rVV10 predicts that NbWSSe3 [P3m1] has an average volume per atom of 21.4 Å^3/atom. MACE-MPA-0 (machine-learned potential) predicts that Lu6Pb3O2 [I4/mmm] has a compression modulus of 58 GPa. EV93 predicts that Ba4SbBr5 [Immm] has a mean clamped-ion dielectric constant of 3.926 and an isotropically averaged refractive index n(λ → ∞) of 1.981. GGA-PBEsol gives In5AlP6 [P3m1] (using the In5AlAs6 cell parameters) a softest optical mode frequency at q = 0 (negative if unstable) of 36.00 cm-1. GGA-PBEsol gives ZnAlBO4 [I-4] (+1.6% biaxial strain in the (001) plane, other dimensions held) a total energy per atom referenced to zero strain of 5.525 meV/atom and an average in-plane stress (tensile positive) of 5.314 GPa. HISS gives BaRu2O6 [P-31m] (using the CaRu2O6 cell parameters) a calculated energy gap of 0.00 eV. HSE12 gives Ca4SbAs [P4/mmm] a calculated energy gap of 0.00 eV. r²SCAN+rVV10 predicts that IrSb2 [Fm-3m] has a density of states within about 0.2 eV of the Fermi energy of 0.449 states/eV per atom, a mean magnitude of the group velocity on the Fermi surface of 7.262 10⁵ m/s, a Drude plasma energy ħω_p averaged over directions of 5.657 eV and a direction-averaged ρλ of 12.73 10⁻¹⁶ Ω m². r²SCAN gives Cs4PdPtH4 [Cmmm] a formation energy of -0.35 eV atom⁻¹. PET-OMat-S (machine-learned potential) predicts that zinc germanium nitride [I-42d] (remark: without LO-TO splitting) has a top zone-centre optical mode of 713 cm-1. As measured, ZnGeN2 (Pna21) has a highest zone-centre phonon of 785.9 cm⁻¹ (single crystal, polarized micro-Raman). r²SCAN gives SrAgO2 [P4/mmm] ([001] axis strained uniaxially by +0.8%) (remark: without LO-TO splitting) a top zone-centre optical mode of 563 cm-1. LDA gives InAl4Sb5 [I-4m2] an average volume per atom of 29.7 Å^3/atom. MS-PBEl gives SrCaPd2Si2 [P4mm] a formation energy of -0.63 eV atom⁻¹. rVV10 gives As2S2Se [R-3m] (using the Sb2S2Se cell parameters) a softest optical mode frequency at q = 0 (negative if unstable) of -139.4 cm-1. BEEF-vdW gives In2NP [P3m1] (pressure: 1.5 GPa) an average volume per atom of 20.8 Å^3/atom. LDA gives Cs2PtS2 [Immm] an average volume per atom of 26.8 Å^3/atom. r²SCAN predicts that ZrSiO4 [I-4m2] has an average volume per atom of 11.4 Å^3/atom. Experimentally, ZrSiO4 (I41/amd) has a volume of 10.94 Å³/atom (diffraction). GGA-PBEsol predicts that BaCuGa2 [R-3m] has a bulk resistivity at room temperature of 34.0 uOhm cm. HSE06 gives LaTi2PdAu [I4mm] (using the LaTi2PdRh cell parameters) a density of states within about 0.2 eV of the Fermi energy of 0.635 states/eV per atom. GGA-PBEsol predicts that Y2ZrAs3 [I4/mmm] has a density of states within about 0.2 eV of the Fermi energy of 0.288 states/eV per atom, a VRH shear modulus G of 61.82 GPa, a Young's modulus (Voigt–Reuss–Hill average) of 152.9 GPa, a C11 of 172.4 GPa, a C12 of 91.36 GPa and a C13 of 24.49 GPa. LDA gives BaMgO2 [P4/mmm] an average volume per atom of 16.2 Å^3/atom. LDA predicts that SrIrGe3 [I4mm] has an average volume per atom of 19.6 Å^3/atom. GGA-PBEsol predicts that La4Ga4SeS [C2/m] has a formation energy of -1.31 eV atom⁻¹. HSE06 predicts that Z-phase TaCrN (biaxial ε∥ = +1%, (100) plane) has a density of states within about 0.2 eV of the Fermi energy of 0.271 states/eV per atom, a total energy per atom referenced to zero strain of 4.322 meV/atom and an average in-plane stress (tensile positive) of 6.146 GPa. GGA-PBEsol predicts that Pt3Cd [Cmmm] has a density of states within about 0.2 eV of the Fermi energy of 0.760 states/eV per atom, a mean magnitude of the group velocity on the Fermi surface of 4.929 10⁵ m/s, a Drude plasma energy ħω_p averaged over directions of 6.701 eV and a direction-averaged ρλ of 6.798 10⁻¹⁶ Ω m². GGA-PBEsol gives Zr2FeRh [P4/mmm] a formation energy of -0.51 eV atom⁻¹. HSE06 predicts that MoPdNi4 [F-43m] has a softest optical mode frequency at q = 0 (negative if unstable) of 55.92 cm-1. r²SCAN gives RbAgGaF6 [C2] (remark: without LO-TO splitting) a top zone-centre optical mode of 541 cm-1. rVV10 predicts that selenium [C2/m] (pressure: 4 GPa) has a softest optical mode frequency at q = 0 (negative if unstable) of 28.71 cm-1. r²SCAN gives aluminum nitride [R3m] (pressure: 5 GPa) a calculated lowest direct bandgap of 5.119 eV. As measured, AlN (F-43m) has a smallest direct gap of 5.93 eV (film, spectroscopic ellipsometry). HSE06 predicts that gallium tantalate [Cmmm] (+3% axial strain along [010] at fixed cross-section) has an average nearest-neighbor distance of 1.977 Å, a minimum distance from O to its nearest neighbors of 1.966 Å and a longest center-to-vertex distance in the O coordination polyhedron of 2.150 Å. r²SCAN+rVV10 gives AlSi2HS [P3m1] (on the lattice of GaSi2HS) an average nearest-neighbor distance of 2.000 Å and an average of the 4 shortest interatomic distances from the Al site of 2.373 Å.